Simulation summary

With optB88-vdW, we obtain for Sr2TiSnO6 (I4/m, no. 87) (ε_biax = +2.4% in the (001) plane, all other strains zero) (remark: doubtful) a harmonic mean of the directional hole effective masses of 1.765 m_e.

Calculations on a freestanding sheet of InTe (indium monotelluride) with r²SCAN yield an ionisation energy of 5.65 eV.

Calculations on ordered W0.5Mo0.5O3 (P4mm, no. 99) (-2% (001) biaxial strain) with GGA-PBE yield a V/N of 14.4 A^3/atom.

With rev-vdW-DF2, we obtain for TaWTe4 (P-6m2, no. 187) (-2% (0001) biaxial strain) a calculated bandgap energy of 0.00 eV.

With GGA-PBE, we obtain for Er4RhNi6P6 (Im-3m, no. 229) a V/N of 14.5 A^3/atom.

With r²SCAN, we obtain for Ta2W2Ge3Si5 (Pm, no. 6) (uniaxially strained by +1.2% along [001]) a maximum first-shell bond length around germanium of 2.769 angstrom and a mean transverse normal strain of -0.141 %.

Calculations on ordered Sn0.125Si0.875C (Pm, no. 6) (+3% shear deformation between [010] and [100]) with GGA-PBEsol yield a CBM effective mass of 0.35 m_e.

Calculations on BiSbTe3 (R3m) (+0.75% uniaxial strain along [1-100]) with PBE+D3(BJ) yield an E(ε) − E(0) of 0.282 meV/atom and an axial stress under uniaxial loading (tensile positive) of 0.370 GPa.

Calculations on Ni3Pd3Sn2 (Pm) (on the lattice of Ni3Cu3Sn2) with GGA-PBE yield an avg. NN distance rNN of 2.604 angstrom and a mean bond length between the Pd site and its 12 nearest neighbours of 2.696 angstrom.

With GGA-PBE, we obtain for MnHg2Te3 (Cm, no. 8) (+4.5% shear deformation between [010] and [001]) a maximum local spin moment of 4.702 μB, an E(ε) − E(0) of 2.328 meV/atom and a σ_shear of 0.471 GPa.

Calculations on Hg2ZnTe3 (C2) with GGA-PBE yield a lowest Γ-point phonon frequency excluding acoustic modes (imaginary reported as negative) of 23.14 cm-1.

With r²SCAN+D3(BJ), we obtain for Ru11Rh (Amm2, no. 38) (-1.2% (010) biaxial strain) a V/N of 13.1 A^3/atom.

With GGA-PBE, we obtain for SnGe2Se3 (Cm, no. 8) a Se-site bond distance averaged over the first neighbor shell of 2.914 angstrom.

Calculations on Li2TaNbO6 (C2, no. 5) (-1.5% (001) biaxial strain) with GGA-PBE yield a unit cell dimension a of 5.022 angstrom, a b lattice parameter of 9.577 angstrom, a lattice parameter c of 5.133 angstrom, a crystallographic density Dx of 5.275 g/cm³, an avg. NN distance rNN of 1.988 angstrom and a minimum distance from Ta to its nearest neighbors of 1.966 angstrom.

With r²SCAN, we obtain for a freestanding sheet of Bi2S3 (bismuth(III) sulfide) (-2% equibiaxial in-plane strain) an avg. NN distance rNN of 2.617 angstrom, an out-of-plane distance between the outermost atoms of 6.534 angstrom, a minimum distance from Bi to its nearest neighbors of 2.597 angstrom and a maximum first-shell bond length around bismuth of 3.164 angstrom.

With GGA-PBE, we obtain for Cs (Im-3m) (+1.5% biaxial strain in the (111) plane) a V/N of 118.5 A^3/atom. In experiments on unstrained Cs (Im-3m), the volume is 110.45 Å³/atom (5 K, diffraction).

With GGA-PBEsol, we obtain for a freestanding sheet of SnPtSe2S2 (+1.5% equibiaxial in-plane strain) an electron affinity (EA) of 4.74 eV.

Calculations on ordered Ta0.5Nb0.5N (C2/m, no. 12) (+3% (001) biaxial strain) with MACE-MPA-0 (machine-learned potential) yield an E(ε) − E(0) of 35.41 meV/atom and a direction-averaged in-plane stress σip (positive for tension) of 16.54 GPa.

Calculations on K2PdF4 (potassium tetrafluoropalladate(II)) (I4/mmm, no. 139) (-3% (001) biaxial strain) with PET-OMat-S (machine-learned potential) yield a V/N of 17.1 A^3/atom.

With GGA-PBEsol, we obtain for Zn7S4Se3 (R3m, no. 160) (+0.8% (0001) biaxial strain) a CBM effective mass of 0.13 m_e.

Calculations on natrite (sodium carbonate) with GGA-PBEsol yield a V/N of 11.5 A^3/atom. Experiment gives it a volume of 11.52 Å³/atom (diffraction).

With HSE06@PBE, we obtain for YLuTa2O8 (P2, no. 3) (-1.2% (010) biaxial strain) a calculated minimum vertical band gap of 6.401 eV.

Calculations on Pb2TiSnO6 (P4mm, no. 99) with GGA-PBEsol (remark: without LO-TO splitting) yield a top zone-centre optical mode of 730 cm-1.

Calculations on Tl3Br2I (P-6m2, no. 187) (uniaxially strained by +1% along [0001]) with GGA-PBEsol yield a V/N of 36.6 A^3/atom.